BeMgSn2As4 in I-42m, No. 121 / PBEsol / lowest q = 0 optical phonon frequency ν_opt (minus sign if imaginary): 68.22 cm⁻¹
Hf2W in I4/mmm, No. 139 / PBEsol / lowest q = 0 optical phonon frequency ν_opt (minus sign if imaginary): 97.26 cm⁻¹
Na3LiCl3Br in P4/mmm, No. 123 / LDA (remark: doubtful: it includes the strain energy of another functional's geometry) / mixing enthalpy with respect to Pm-3m Li4Cl3Br and Pm-3m Na4Cl3Br: 20.58 meV per atom
RbBr2 in C2/m, No. 12 / HSE06 / atomic volume: 44.2 Å³ per atom
Sc3SeP2 in Immm, No. 71 / mBEEF / atomic volume: 19.4 Å³ per atom
Cs2SnSe3 in Cmcm / AM05 / formation energy per atom: -1.01 eV atom⁻¹
Co3Ni in P-6m2, No. 187 / SOGGA11 / atomic volume: 11.5 Å³ per atom
LaZnAl in Imm2, +1% biaxial strain in the (001) plane / PBEsol (remark: without LO-TO splitting) / highest optical phonon frequency at Γ: 266 cm⁻¹
Ti2N2O in I4/mmm, No. 139 / DD-r2SCANH / theoretical min. direct gap: 2.247 eV
SnGeSi6 in P-42m, No. 111, -1.2% biaxial strain in the (001) plane / r2SCAN / atomic volume: 21.7 Å³ per atom
Ag3AuSe2 in R-3m, No. 166 / HSE06 / theoretical E_gap: 2.40 eV [experiment: Ag3AuSe2 (I4132): band gap = 0.9 eV (powder, diffuse reflectance)]
Bi2SSeTe in P2_1/m, No. 11 / HSE06+D3(BJ) / electron effective mass: 0.16 m_0
SnSiGe5C in Pm, No. 6 / r2SCAN / theoretical E_gap: 0.00 eV
Cu10SnGe in C2/m, at 1.5 GPa / PBEsol (remark: without LO-TO splitting) / highest optical phonon frequency at Γ: 250 cm⁻¹
BeZnSe2 in P3m1, No. 156, -4.5% uniaxial strain along [0001] / HSE06 / theoretical min. direct gap: 3.610 eV
ZrWCoSi2 in I-4m2, No. 119, +3% biaxial strain in the (110) plane, other dimensions held / PBEsol / theoretical E_gap: 0.00 eV